Within PBEsol, hexagonal RbYbSe2 (P63/mmc) (remark: without LO-TO splitting) is found to have a highest optical phonon frequency at Γ of 196 1/cm.
Zr3Se (Cmcm) was studied in HSE06 (remark: without LO-TO splitting), where its highest optical phonon frequency at Γ equals 237 1/cm.
Within SevenNet-0 (machine-learned potential), ZrSiSe4 (I41/amd) (remark: without LO-TO splitting) is found to have a highest optical phonon frequency at Γ of 455 1/cm.
Pb2Si6C7Ge (R3m) was studied in PET-OMAD-S (machine-learned potential) (remark: without LO-TO splitting), where its highest optical phonon frequency at Γ equals 867 1/cm.
cubic Cs2KIrO6 (Fm-3m) was studied in LDA (remark: without LO-TO splitting), where its highest optical phonon frequency at Γ equals 812 1/cm.
Within SevenNet-0 (machine-learned potential), trigonal SrCd2As2 (P-3m1) (+0.8% [0001] uniaxial strain) (remark: without LO-TO splitting) is found to have a highest optical phonon frequency at Γ of 151 1/cm.
Within CHGNet 0.3.0 (machine-learned potential), rhombohedral Sc2NiGaO6 (R3) (remark: without LO-TO splitting) is found to have a highest optical phonon frequency at Γ of 542 1/cm.
Within r2SCAN+D3(BJ), monoclinic C5FeO5 (C2/c) (external pressure of 1.5 GPa) (remark: without LO-TO splitting) is found to have a highest optical phonon frequency at Γ of 2169 1/cm. When C5FeO5 (C2/c) at ambient pressure is measured, the highest zone-centre phonon is 2116 cm⁻¹ (120 K, Raman spectroscopy).